Simulation summary

r2SCAN run on CdZn2O3 (Cc) finished: bulk modulus = 133 GPa
r²SCAN+rVV10 run on Y2Se2S (Pnma) finished: bulk modulus = 76 GPa
r²SCAN+rVV10 run on ordered Sb2Se2.625S0.375 (P-1) finished: bulk modulus = 26 GPa
r²SCAN+rVV10 run on ordered In0.5Ga0.25Al0.25P (P2221) finished: bulk modulus = 80 GPa
r²SCAN+rVV10 run on LiMg2Al5Te10 (I-4) finished: bulk modulus = 31 GPa
r²SCAN+rVV10 run on Pb2HfO6 (P42/mnm) finished: bulk modulus = 176 GPa
r²SCAN+rVV10 run on BaRuP2O7 (P21/c) finished: bulk modulus = 83 GPa
r2SCAN run on Fe3Ir (Fm-3m) finished: bulk modulus = 222 GPa
r2SCAN run on GdGa18B5N24 (P1) finished: bulk modulus = 179 GPa
r2SCAN run on Ba5Sr2O5(O2)2 (P-1) finished: bulk modulus = 67 GPa
r2SCAN run on HfW2N4 (Pbcn) finished: bulk modulus = 284 GPa
r²SCAN+rVV10 run on BaLaHfTaO4N2 (Cmc21) finished: bulk modulus = 143 GPa
r²SCAN+rVV10 run on Ru3Ge4As3 (Im-3m) finished: bulk modulus = 164 GPa
r²SCAN+rVV10 run on HfGaSb (P4/nmm) finished: bulk modulus = 101 GPa
r²SCAN+rVV10 run on MgGa2Te4 (Pc) finished: bulk modulus = 31 GPa
r²SCAN+U run on ramsdellite TiO2 (Pnma) finished: bulk modulus = 90 GPa; vs expt.: bulk modulus 309 GPa (quasi-hydrostatic compression in a laser-heated diamond anvil cell)